Calculations on the (010) surface of LaSeBr [Pnma] (6.8 Å film) with PBE yield an ionization energy of 5.9 eV.

Calculations on a (0001)-oriented surface of HfZr₂S₆ [P3̄m1, #164] (8.7 Å thick film) with r2SCAN yield a computed smallest direct gap of 0.975 eV.

Calculations on a (110)-oriented surface of SnS₂ (tin disulfide) [I4̄2d, #122] (6.5 Å thick film) with PBE yield an electron affinity of 5.0 eV. In the lab, SnS2 (P-3m1) shows an electron affinity of 4.24 eV.

Calculations on a (100)-oriented surface of IrCo₆ [C2/m, #12] (8.2 Å thick film) with PBEsol yield a density of states within about 0.2 eV of the Fermi level of 1.113 states/eV per atom, a spin polarisation near the Fermi level of -57.54 % and a largest spin moment on one atom of 1.754 μB.

With LDA, we obtain for neutral Cu on the Sn site (Cu_Sn) in Cu₂AlSn [P6̄m2, #187] (32-atom simulation cell) a density of states within about 0.4 eV of the Fermi level of 0.372 states/eV per atom.

With RPBE, we obtain for a (100)-oriented surface of Si₅C₃Ge₂ [C2, #5] (15.3 Å thick film) an electron affinity of 4.1 eV.

With PBE, we obtain for a (110)-oriented surface of CrTaO₄ (chromium tantalate) [I4₁md, #109] (7.0 Å thick film) (remark: doubtful: it includes the strain energy of another functional's geometry) a surface energy of 1.2 J/m2.

Calculations on a neutral H interstitial defect (Hᵢ) in ordered W₀.₅Mo₀.₅STe [P6̄m2, #187] (24-atom cell, μ_i = μ_i(pure element)) with MACE-MPA-0 (machine-learned potential) (remark: doubtful: it includes the strain energy of another functional's geometry) yield a formation energy of 0.4 eV.

With PBE+D3(BJ), we obtain for a (001)-oriented surface of BaSi (barium monosilicide) [Cmcm, #63] (4.1 Å thick film) a density of states within about 0.2 eV of the Fermi level of 1.133 states/eV per atom.

Calculations on a neutral O vacancy (V_O) (next to 1 Sn and 1 Zr) in Ba₂ZrSnO₆ [P4/mmm, #123] (30-atom cell, μ_i = μ_i(pure element)) with PBE yield a formation energy of 4.1 eV.

Calculations on Se substituting for S in NiS [P-3m1] (1 in 18) with PBE yield a lattice constant a of 3.464 Å, a lattice constant c of 5.195 Å, a mean distance from the doped site to its 6 nearest neighbours of 2.477 Å and a change in volume per atom of 0.884 %.

With r2SCAN, we obtain for a neutral W-on-Ta antisite in TaWC2 [Pmm2] (32-atom cell, from the pure elements) a formation energy of 0.0 eV.

With rev-vdW-DF2, we obtain for a neutral Bi vacancy (V_Bi) (site 2 of 2) in GeBi₄Te₇ [P3̄m1, #164] (36-atom simulation cell) a mean outward shift of the defect site's first shell of neighbours of -0.107 Å and a largest shift of a host atom of 0.167 Å.

Calculations on a (100)-oriented surface of Sc₃CoC₄ [Immm, #71] (5.1 Å thick film) with SevenNet-0 (machine-learned potential) yield a surface energy of 1.8 J/m2.

Calculations on a (112̄0)-oriented surface of ordered ZnS₀.₇₅Se₀.₂₅ [P3m1, #156] (9.6 Å thick film) with PBEsol yield a mean distance to the nearest neighbour of 2.293 Å, a distance between the film's outermost nuclei of 8.386 Å and a shortest distance between two atoms of 2.232 Å.

Calculations on Al2InB3Sb6 [Cm] with r2SCAN yield a volume of 25 Å³/atom.

With PBEsol, we obtain for a neutral Se vacancy (V_Se) (next to 3 Mg and 1 Zn) in ordered Mg₀.₅Zn₀.₅Se [R3m, #160] (28-atom simulation cell) a mean outward shift of the defect site's first shell of neighbours of -0.374 Å and a largest shift of a host atom of 0.597 Å.

Calculations on the (001) surface of rock-salt SnAs [Fm-3m] (11.4 Å film) with PBEsol yield a mean distance to the nearest neighbour of 2.770 Å, a distance between the film's outermost nuclei of 9.059 Å and a shortest distance between two atoms of 2.749 Å.

With r2SCAN, we obtain for a (112̄0)-oriented surface of InAlO₃ [R3c, #161] (7.8 Å thick film) an ionization energy of 6.8 eV.

Calculations on neutral As on the Sn site (As_Sn) (next to 6 As) in ordered SnAs₀.₇₅P₀.₂₅ [Pm3̄m, #221] (32-atom simulation cell) with PBE yield a density of states within about 0.4 eV of the Fermi level of 0.368 states/eV per atom.

Calculations on a substitutional Cl impurity at the Se site (Cl_Se) (4-fold site) in K₃SbSe₄ (potassium tetraselenoantimonate) [R3c, #161] (substitution level 1/16) with r2SCAN yield a net spin moment of the cell of 1 μB and a largest spin moment on one atom of 0.141 μB.

Calculations on Ag₃LiCd₂ [P3̄m1, #164] with PBEsol yield a density of states within about 0.4 eV of the Fermi level of 0.282 states/eV per atom, a highest zone-centre vibration of the computed cell of 304.2 cm⁻¹, a Drude plasma energy (mean over directions) of 8.074 eV, a Drude plasma energy (in the basal plane) of 8.003 eV, a Drude plasma energy (along c) of 8.213 eV and a resistivity times mean free path, ρλ (mean over directions) of 9.501 10⁻¹⁶ Ω m².

With PBEsol, we obtain for neutral P on the In site (P_In) (site 3 of 5) in ordered InP₀.₂As₀.₈ [Cm, #8] (30-atom cell, μ_i = μ_i(pure element)) (remark: doubtful) a formation energy of 2.0 eV.

With PBE, we obtain for a (100)-oriented film of CoPt₂Ni₃ (about 13 Å thick, orientation given in the ordered crystal's axes, with palladium in place of the outermost platinum) a density of states within about 0.2 eV of the Fermi level of 1.389 states/eV per atom, a spin polarisation near the Fermi level of -73.80 % and a largest spin moment on one atom of 2.031 μB.

Calculations on a (110)-oriented surface of InAs (indium arsenide) (12.9 Å thick film) with HSE06 yield an ionization energy of 5.2 eV. As measured, it has an ionisation energy of 5.42 eV ((110) face).

With LDA, we obtain for a sheet of AuScSSe [P3m1] (1 layer) (remark: doubtful: it includes the strain energy of another functional's geometry) a formation energy of -0.9 eV/atom.

Calculations on a neutral As vacancy (V_As) in AlAs (aluminum arsenide) [Imm2, #44] (32-atom supercell at -1.6% (110) epitaxial strain) with PBEsol yield a mean outward shift of the defect site's first shell of neighbours of -0.326 Å and a largest shift of a host atom of 0.433 Å.

Calculations on a (101̄0)-oriented film of AuCuSb₂ (about 11 Å thick, with silver in place of the outermost antimony) with LDA (remark: doubtful) yield a density of states within about 0.2 eV of the Fermi level of 0.343 states/eV per atom.

With PBE, we obtain for a (112̄0)-oriented surface of ScCuTe₂ [P3m1, #156] (6.4 Å thick film) an electron affinity of 4.4 eV.

With r2SCAN+rVV10, we obtain for a substitutional Bi impurity at the Ta site (Bi_Ta) in TaMoS₂Se₂ [P6̄m2, #187] (substitution level 1/4) a density of states within about 0.4 eV of the Fermi level of 0.206 states/eV per atom.

Calculations on a (0001)-oriented surface of ordered Si₀.₅Ge₀.₅ [P6₃/mmc, #194] (d_slab = 19.3 Å, hydrogen termination) with PBEsol yield an electron affinity of 3.7 eV.

With SevenNet-0 (machine-learned potential), we obtain for a substitutional Zr impurity at the Ti site (Zr_Ti) (site 1 of 2) in TiSiC₂ [P3m1, #156] (substitution level 1/8) a substitution energy of 0.7 eV.